- FeCo9 (space group P-6m2), +3% uniaxial strain along [1-100]: PBE length of lattice vector a 2.538 Å, lattice parameter c 20.19 Å, density 8.834 g/cm3, average nearest-neighbor distance ⟨dNN⟩ 2.457 Å, shortest Co nearest-neighbour distance 2.455 Å, distance from cobalt to the furthest atom in its first coordination sphere 2.567 Å
- V-Mn-Sn compound V3Mn3Sn2 (space group Pm), [010] axis strained uniaxially by +1%: PBEsol (remark: doubtful) length of lattice vector a 5.317 Å, b-axis lattice constant 4.305 Å, lattice parameter c 5.399 Å, density 8.186 g/cm3, average nearest-neighbor distance ⟨dNN⟩ 2.416 Å, shortest V nearest-neighbour distance 2.261 Å
- HO (space group P41212): r2SCAN+D3(BJ) length of lattice vector a 3.233 Å, lattice parameter c 11.08 Å, density 1.951 g/cm3, average nearest-neighbor distance ⟨dNN⟩ 0.998 Å [measured: a = 4.016, c = 7.855 Å (single crystal, 110 K, X-ray diffraction), density 1.71 g/cm³ (solid, solid, given as specific gravity)]
- tungsten ruthenium iridium oxide (WRuIr2O8) (space group Pmmm), -4.5% biaxial strain parallel to (001): PBE length of lattice vector a 2.986 Å, b-axis lattice constant 6.191 Å, lattice parameter c 6.731 Å, density 10.64 g/cm3, average nearest-neighbor distance ⟨dNN⟩ 1.923 Å, shortest Ru nearest-neighbour distance 1.863 Å
- Ag2CuSn (space group Pmm2), +1% biaxial strain in the (010) plane: PBE length of lattice vector a 4.765 Å, b-axis lattice constant 5.923 Å, lattice parameter c 5.125 Å, density 9.138 g/cm3, average nearest-neighbor distance ⟨dNN⟩ 2.884 Å, shortest Ag nearest-neighbour distance 2.864 Å
- 10H-silicon carbide (space group P3m1): PBEsol length of lattice vector a 3.084 Å, lattice parameter c 25.23 Å, density 3.204 g/cm3, average nearest-neighbor distance ⟨dNN⟩ 1.888 Å, shortest C nearest-neighbour distance 1.887 Å, distance from carbon to the furthest atom in its first coordination sphere 1.897 Å [measured: a = 3.08, c = 25.18 Å (10H); SiC (phase not stated): density 3180 kg/m³]
- Nb3MoS7Se (space group P3m1): PBE+D3(BJ) length of lattice vector a 3.281 Å, lattice parameter c 23.98 Å, density 5.037 g/cm3, average nearest-neighbor distance ⟨dNN⟩ 2.459 Å, shortest Se nearest-neighbour distance 2.541 Å, distance from selenium to the furthest atom in its first coordination sphere 2.541 Å
- SiGe (space group P3m1): PBE length of lattice vector a 3.961 Å, lattice parameter c 9.705 Å, density 3.804 g/cm3, average nearest-neighbor distance ⟨dNN⟩ 2.407 Å
- Pt2STe, freestanding sheet: LDA length of lattice vector a 3.723 Å, average nearest-neighbor distance ⟨dNN⟩ 2.442 Å, thickness d from the bottommost to the topmost atom 3.864 Å
- Sr2BiAsO6 (space group I4/m): PBE length of lattice vector a 5.793 Å, lattice parameter c 8.396 Å, density 6.543 g/cm3, average nearest-neighbor distance ⟨dNN⟩ 2.075 Å, shortest O nearest-neighbour distance 1.884 Å, distance from oxygen to the furthest atom in its first coordination sphere 1.896 Å
- Al3PN2 (space group Cmc21), [001] axis strained uniaxially by -3%: PBE length of lattice vector a 10.28 Å, b-axis lattice constant 5.832 Å, lattice parameter c 5.211 Å, density 2.975 g/cm3, average nearest-neighbor distance ⟨dNN⟩ 1.984 Å, shortest N nearest-neighbour distance 1.903 Å
- yttrium nickel boride (YNi4B) (space group P6/mmm): PBE length of lattice vector a 4.970 Å, lattice parameter c 6.944 Å
- Rb-Y-Al compound RbYAl8 (space group C2/m), +0.5% biaxial strain parallel to (010): LDA length of lattice vector a 12.04 Å, b-axis lattice constant 4.331 Å, lattice parameter c 8.592 Å, density 3.106 g/cm3, average nearest-neighbor distance ⟨dNN⟩ 2.719 Å, shortest Rb nearest-neighbour distance 3.381 Å
- AgNiGaF6 (space group P-31c): PBE+U length of lattice vector a 5.426 Å, lattice parameter c 8.934 Å
- PrCo12B6 (space group R-3m): PBE length of lattice vector a 9.430 Å, lattice parameter c 7.438 Å [measured: a = 9.484 Å (SrNi12B6 type, 298 K)]
- GeSi11 (space group Cm), -2.4% biaxial strain parallel to (001): r2SCAN length of lattice vector a 14.00 Å, b-axis lattice constant 3.753 Å, lattice parameter c 9.324 Å, density 2.690 g/cm3, average nearest-neighbor distance ⟨dNN⟩ 2.325 Å, shortest Si nearest-neighbour distance 2.316 Å
- Cd4Se3Te (space group P3m1): r2SCAN length of lattice vector a 4.415 Å, lattice parameter c 14.41 Å, density 5.559 g/cm3, average nearest-neighbor distance ⟨dNN⟩ 2.678 Å, shortest Se nearest-neighbour distance 2.653 Å, distance from selenium to the furthest atom in its first coordination sphere 2.680 Å
- Pd-Au-Al compound PdAuAl4 (space group R-3m), 2.5 GPa: PBE length of lattice vector a 4.205 Å, lattice parameter c 20.73 Å, density 6.455 g/cm3, average nearest-neighbor distance ⟨dNN⟩ 2.547 Å, shortest Al nearest-neighbour distance 2.521 Å, distance from aluminum to the furthest atom in its first coordination sphere 2.970 Å
- Zr4Cr2C3N3 (space group P4mm), spins ferromagnetic: PBE length of lattice vector a 3.223 Å, lattice parameter c 13.43 Å, density 6.507 g/cm3, average nearest-neighbor distance ⟨dNN⟩ 2.129 Å
- Hf3Nb5C2N6 (space group Amm2), +1% biaxial strain parallel to (001): r2SCAN length of lattice vector a 4.469 Å, b-axis lattice constant 6.481 Å, lattice parameter c 12.57 Å, density 10.11 g/cm3, average nearest-neighbor distance ⟨dNN⟩ 2.203 Å, shortest N nearest-neighbour distance 2.187 Å
- titanium molybdenum hydride (TiMoH) (space group Cm): PBE length of lattice vector a 4.821 Å, b-axis lattice constant 3.147 Å, lattice parameter c 4.575 Å, density 6.961 g/cm3, average nearest-neighbor distance ⟨dNN⟩ 1.861 Å, lattice parameter β (conventional cell) 95.46 deg
- InGaAlP3 (space group P3m1), +0.75% biaxial strain in the (11-20) plane: PBEsol length of lattice vector a 3.972 Å, lattice parameter c 19.56 Å, density 3.808 g/cm3, average nearest-neighbor distance ⟨dNN⟩ 2.393 Å, shortest Ga nearest-neighbour distance 2.357 Å, distance from gallium to the furthest atom in its first coordination sphere 2.416 Å
- strontium yttrium gallium oxide (SrYGaO4) (space group I4mm), 8 GPa: PBE length of lattice vector a 3.766 Å, lattice parameter c 12.11 Å, density 6.002 g/cm3, average nearest-neighbor distance ⟨dNN⟩ 2.049 Å, shortest O nearest-neighbour distance 1.892 Å, distance from oxygen to the furthest atom in its first coordination sphere 2.296 Å
- iron(II) sulfide (space group P4/nmm), +1.6% biaxial strain parallel to (001): PBE+D3(BJ) length of lattice vector a 3.636 Å, lattice parameter c 4.764 Å, density 4.636 g/cm3, average nearest-neighbor distance ⟨dNN⟩ 2.175 Å, shortest S nearest-neighbour distance 2.175 Å, distance from sulfur to the furthest atom in its first coordination sphere 2.175 Å [measured: unstrained FeS (P4/nmm): a = 3.68 Å; unstrained FeS (mackinawite, P4/nmm): density 4.3 g/cm³ (natural mineral, minor Ni, calculated from X-ray cell)]
- tantalum vanadium nitride (TaVN2) (space group P-6), [1-100] axis strained uniaxially by -0.75%: r2SCAN length of lattice vector a 5.044 Å, lattice parameter c 5.569 Å, density 10.50 g/cm3, average nearest-neighbor distance ⟨dNN⟩ 2.034 Å, shortest Ta nearest-neighbour distance 2.009 Å, distance from tantalum to the furthest atom in its first coordination sphere 2.119 Å
- lithium niobate (space group C2/m), +2% biaxial strain parallel to (001): PBE length of lattice vector a 5.194 Å, b-axis lattice constant 9.955 Å, lattice parameter c 5.191 Å, density 3.684 g/cm3, average nearest-neighbor distance ⟨dNN⟩ 1.965 Å, shortest O nearest-neighbour distance 1.944 Å [measured: unstrained LiNbO3 (trigonal, R3c): density 4.64 g/cm³ (X-ray density)]
- Ge2SbGaTe5 (space group P3m1), +2% biaxial strain parallel to (0001): rev-vdW-DF2 length of lattice vector a 4.278 Å, lattice parameter c 16.30 Å, density 6.263 g/cm3, average nearest-neighbor distance ⟨dNN⟩ 2.947 Å, shortest Sb nearest-neighbour distance 3.017 Å, distance from antimony to the furthest atom in its first coordination sphere 3.209 Å
- delafossite copper indium oxide (space group R-3m), +0.75% biaxial strain parallel to (0001): PBE length of lattice vector a 3.385 Å, lattice parameter c 17.39 Å, density 6.074 g/cm3, average nearest-neighbor distance ⟨dNN⟩ 1.938 Å, shortest O nearest-neighbour distance 1.844 Å, distance from oxygen to the furthest atom in its first coordination sphere 1.844 Å [measured: unstrained CuInO2 (delafossite, R-3m): a = 3.292, c = 17.388 Å]
- beta-Sn3N4 (space group P63/m), +1.5% uniaxial strain along [0001]: PBE length of lattice vector a 8.902 Å, lattice parameter c 3.524 Å, density 5.659 g/cm3, average nearest-neighbor distance ⟨dNN⟩ 2.056 Å, shortest Sn nearest-neighbour distance 2.047 Å, distance from tin to the furthest atom in its first coordination sphere 2.078 Å [measured: unstrained Sn3N4 (γ, spinel, Fd-3m): density 7.42 g/cm³]
- Al2AsSb (space group P-4m2), +2% biaxial strain parallel to (001): PBEsol length of lattice vector a 4.269 Å, lattice parameter c 5.797 Å, density 3.940 g/cm3, average nearest-neighbor distance ⟨dNN⟩ 2.551 Å, shortest Sb nearest-neighbour distance 2.643 Å, distance from antimony to the furthest atom in its first coordination sphere 2.643 Å
- Pd-Ni-Sn compound PdNiSn2 (space group Pmc21), [010] axis strained uniaxially by +1.5%: PBEsol length of lattice vector a 3.827 Å, b-axis lattice constant 6.313 Å, lattice parameter c 5.889 Å, density 9.396 g/cm3, average nearest-neighbor distance ⟨dNN⟩ 2.573 Å, shortest Sn nearest-neighbour distance 2.543 Å
- Mn-Co-Pt-Ni compound MnCoPtNi (space group Pmm2): PBEsol length of lattice vector a 2.642 Å, b-axis lattice constant 3.579 Å, lattice parameter c 5.186 Å, density 12.45 g/cm3, average nearest-neighbor distance ⟨dNN⟩ 2.474 Å, shortest Ni nearest-neighbour distance 2.514 Å